[HSE06, with r²SCAN's spin-orbit correction] CdSb₂O₅ in Pbca: theoretical band gap in the cell = 2.32 eV
[HSE06, without spin-orbit coupling] MgBeSi2P4 in I-4: theoretical band gap in the cell = 1.96 eV
[G0W0 from r²SCAN, with r²SCAN's spin-orbit correction] Ba₃In₂O₆ in I4/mmm, light: lamp, lifetime: 1, gap: G0W0, bands: semilocal: theoretical band gap in the cell = 2.52 eV [experiment: band gap = 2.8 eV (tetragonal, powder)]
[HSE06, with r²SCAN's spin-orbit correction] Ti2SnO6 in Pbcn, light: sun, lifetime: 1, gap: HSE06, bands: semilocal: theoretical band gap in the cell = 4.25 eV
[HSE06, with r²SCAN's spin-orbit correction] Mg₃ZnTe₄ in P-43m: theoretical band gap in the cell = 2.56 eV
[HSE06, with r²SCAN's spin-orbit correction] CdBe₂Se₃ in Fdd2: theoretical band gap in the cell = 3.29 eV
[HSE06, with r²SCAN's spin-orbit correction] SrSnS₃ in Pnma: theoretical band gap in the cell = 1.63 eV
[HSE06, with r²SCAN's spin-orbit correction] ZnInAsSe in R3m: theoretical band gap in the cell = 0.91 eV
[HSE06, with r²SCAN's spin-orbit correction] K₂ZnSiTe₄ in I-42m: theoretical band gap in the cell = 1.53 eV
[HSE06, with r²SCAN's spin-orbit correction] GeSi₇ in P-43m: theoretical band gap in the cell = 0.93 eV
[HSE06, with r²SCAN's spin-orbit correction] SbAs₃Te₆ in P2₁/m: theoretical band gap in the cell = 0.59 eV
[HSE06, without spin-orbit coupling] LaErO₃ in Pnma (remark: 4f levels left out): theoretical band gap in the cell = 6.41 eV
[HSE06, with r²SCAN's spin-orbit correction] MgSiAsP in Cc, light: lamp, lifetime: 1, gap: HSE06, bands: semilocal: theoretical band gap in the cell = 1.81 eV
[HSE06, with r²SCAN's spin-orbit correction] Hg2SnSiP4 in I-4: theoretical band gap in the cell = 1.17 eV
[HSE06, with r²SCAN's spin-orbit correction] BiInTe in Pnma: theoretical band gap in the cell = 0.46 eV
[HSE06, with r²SCAN's spin-orbit correction] Bi₃InSe₆ in R3m: theoretical band gap in the cell = 0.37 eV [experiment: Bi1.5In0.5Se3 (alloy, R-3m): band gap = 0.6 eV (film, optical)]
[HSE06, with r²SCAN's spin-orbit correction] ZnGaAsS in R3m: theoretical band gap in the cell = 1.88 eV
[HSE06, with r²SCAN's spin-orbit correction] LaGaTe₂ in R-3m, light: 405, lifetime: 1, gap: HSE06, bands: semilocal: theoretical band gap in the cell = 0.66 eV
[HSE06, with r²SCAN's spin-orbit correction] Ge₄SiS₆ in Cc: theoretical band gap in the cell = 2.16 eV
[HSE06, with r²SCAN's spin-orbit correction] Cu₂CdSiS₄ in Pmn2₁: theoretical band gap in the cell = 2.37 eV [experiment: band gap = 2.45 eV (orthorhombic)]
[HSE06, with r²SCAN's spin-orbit correction] CaGeTe₂ in R-3m, light: 638, lifetime: 1, gap: HSE06, bands: semilocal: theoretical band gap in the cell = 1.86 eV
[HSE06, with r²SCAN's spin-orbit correction] MoSeS in P-3m1: theoretical band gap in the cell = 1.29 eV [experiment: MoSeS (P3m1): optical gap = 1.68 eV (film, 1 layer, photoluminescence)]
[HSE06, with r²SCAN's spin-orbit correction] CdAlSbTe in R3m: theoretical band gap in the cell = 1.46 eV
[HSE06, with r²SCAN's spin-orbit correction] Rb₂MoS₄ in Pnma: theoretical band gap in the cell = 2.29 eV
[HSE06, with r²SCAN's spin-orbit correction] CuCd₂GaTe₄ in I-42m: theoretical band gap in the cell = 1.14 eV
[HSE06, with r²SCAN's spin-orbit correction] SnP₂S₆ in R3: theoretical band gap in the cell = 2.16 eV [experiment: band gap = 2.3 eV (layered rhombohedral R3, single crystal, UV-Vis-NIR transmission)]
[HSE06, with r²SCAN's spin-orbit correction] Ba3Si2As4 in C2/c: theoretical band gap in the cell = 1.32 eV
[HSE06, with r²SCAN's spin-orbit correction] BaMg₂P₂ in P-3m1: theoretical band gap in the cell = 1.77 eV
[HSE06, with r²SCAN's spin-orbit correction] PtP2 in C2/c: theoretical band gap in the cell = 0.58 eV
[HSE06, with r²SCAN's spin-orbit correction] AsSe₂ in P2₁: theoretical band gap in the cell = 1.34 eV
[HSE06, with r²SCAN's spin-orbit correction] Cu₂ZnSiTe₄ in I-4, light: 520, lifetime: 1, gap: HSE06, bands: semilocal: theoretical band gap in the cell = 1.11 eV [experiment: Cu2ZnSiTe4 (stannite, I-42m): band gap = 1.47 eV (300 K, direct)]
[HSE06, with r²SCAN's spin-orbit correction] pyrite-type ZnSe₂: theoretical band gap in the cell = 1.65 eV